First-principles data

At the DFT (r2SCAN) level, ZrRu$_{2}$Zn [Fm$\bar{3}$m, #225] shows a density ρ of 9.75 g/cm³, an energy relative to competing phases of 102 meV atom⁻¹, a cohesive energy of the solid of 5.25 eV atom⁻¹ and a total density of states (TDOS) at E$_{F}$ of 1.27 per eV per atom. At the r2SCAN+D4 level, Lu$_{2}$CCl$_{2}$ [R$\bar{3}$m, #166] shows a frequency of the softest optical mode at the Brillouin-zone center of 91 cm-1, a wavenumber of the highest vibrational mode at the Brillouin zone center with TO–LO splitting of 588 cm-1 and an average frequency ω$_{avg}$ of the polar lattice vibrations of 175 cm-1. According to Boltzmann equation in r2SCAN, Mg$_{2}$TiO$_{4}$ (dimagnesium titanate) [P4$_{1}$22, #91] (temperature: 300) has a κ$_{l}$,avg at room temperature (r²SCAN) of 12.4 W/m·K, a lattice contribution to the thermal conductivity along the least conducting axis at room temperature, calculated by solving the BTE with the r²SCAN functional of 12.14 W/m·K, a κ$_{L}$ anisotropy (max/min) at room temperature from the r²SCAN phonon BTE of 1.06, a r2SCAN BTE mode-averaged phonon linewidth normalized by frequency at room temperature of 1.7 % and a Wigner coherence term as a fraction of the total lattice thermal conductivity at room temperature (r2SCAN, Boltzmann transport) of 7 %. According to hybrid DFT (HSE06), NaCaBO$_{3}$ [C2/m, #12] has a computed smallest direct band-gap energy E$_{g}$,dir of 4.81 eV. At the r2SCAN+rVV10 level, HgPb5Bi2 [Pmm2] shows a formation energy of 0.05 eV atom⁻¹. At the PBEsol with the coupling to phonons level, Heusler ScPd$_{2}$Al [Fm$\bar{3}$m, #225] shows a Sommerfeld coefficient of 6.97 mJ/(mol K²). According to r2SCAN+rVV10, TlAgTe [Pnma, #62] has a minimum optical vibrational frequency of 22 cm-1 and a wavenumber of the highest vibrational mode at the Brillouin zone center with TO–LO splitting of 137 cm-1. At the DFT (r2SCAN) level, 1T-ZrS2 [P-3m1] shows an atomic volume of 24.0 A^3/atom. At the DFT (r2SCAN) level, Li$_{3}$Zn [Fm$\bar{3}$m, #225] shows a net spin moment of 0.00 μ_B/atom. According to r2SCAN, of the electrons alone, at long wavelengths, B2O3 [P61] has an index of refraction (n) of 1.726 and a linear birefringence of 0.016. As measured, B2O3 (amorphous) has a refractive index of 1.463 (at 589 nm). As measured, B2O3 (hexagonal, P3121) has a size of the birefringence of 0.033. According to DFT (r2SCAN), La$_{3}$AgGeS$_{7}$ [P6$_{3}$, #173] has a density ρ of 4.86 g/cm³, an energy relative to competing phases of -36 meV atom⁻¹ and a cohesive energy of the solid of 5.04 eV atom⁻¹. Experiment gives La3AgGeS7 (P63) a density of 4.966 g/cm³ (hexagonal, X-ray density). According to DFT-PBEsol, Pd$_{2}$AlSi [Fm$\bar{3}$m, #225] has a density ρ of 8.02 g/cm³ and a total density of states (TDOS) at E$_{F}$ of 0.32 per eV per atom. According to DFT (r2SCAN), ThAuSi [P$\bar{6}$m2, #187] has a minimum swap energy ΔE$_{swap}$ over pairs of unlike atoms of 0.56 eV. At the PBEsol, with the gap widened to HSE06's level, NaNbS$_{2}$ [P6$_{3}$/mmc, #194] (carriers: electrons) shows a high-frequency dielectric constant with the band gap corrected to the HSE06 value of 9.7 and a static permittivity ε$_{s}$ (HSE06-corrected band gap) of 11.3. According to DFT-PBE, LiIrZnAl [F$\bar{4}$3m, #216] has a net spin moment of 0.00 μ_B/atom. According to DFT (r2SCAN), chalcopyrite zinc tin diarsenide has a formation energy of -0.26 eV atom⁻¹. When it is measured, the formation enthalpy is -58.6 kJ/mol. At the DFT-PBEsol level, KYGe4 [P-3m1] shows a resistivity ρ at 300 K of 46.7 micro-ohm cm. According to DFT (LDA), ScB [R-3m] has a formation energy of -0.67 eV atom⁻¹. At the PBEsol with the coupling to phonons level, ThIrBeSi$_{2}$ [I4mm, #107] shows a Sommerfeld coefficient of 4.97 mJ/(mol K²). At the hybrid DFT (HSE06) level, ScMoO$_{4}$ [P$\bar{1}$, #2] shows a computed energy gap of 1.90 eV. At the hybrid DFT (HSE06) level, CdAs2O6 [P-31m] shows a computed energy gap of 4.16 eV. At the r2SCAN, of the electrons alone, at long wavelengths level, CdSiP2 [Pmc21] shows a linear birefringence of 0.106 and an index of refraction (n) of 3.069. As measured, CdSiP2 (I-42d) has a refractive index of 3.16 (at 1067 nm, in the basal plane, quoted index for the OPO signal beam). As measured, CdSiP2 (chalcopyrite, I-42d) has a size of the birefringence of 0.05 (single crystal, approximate). At the DFT (r2SCAN) level, MgCd$_{2}$TeO$_{6}$ [P2$_{1}$/c, #14] shows a r2SCAN electronic dielectric constant of 3.99. At the r2SCAN+rVV10 level, NaPb$_{2}$Br$_{5}$ [C2/c, #15] shows a density ρ of 5.90 g/cm³, an energy relative to competing phases of 7 meV atom⁻¹ and a cohesive energy of the solid of 3.08 eV atom⁻¹.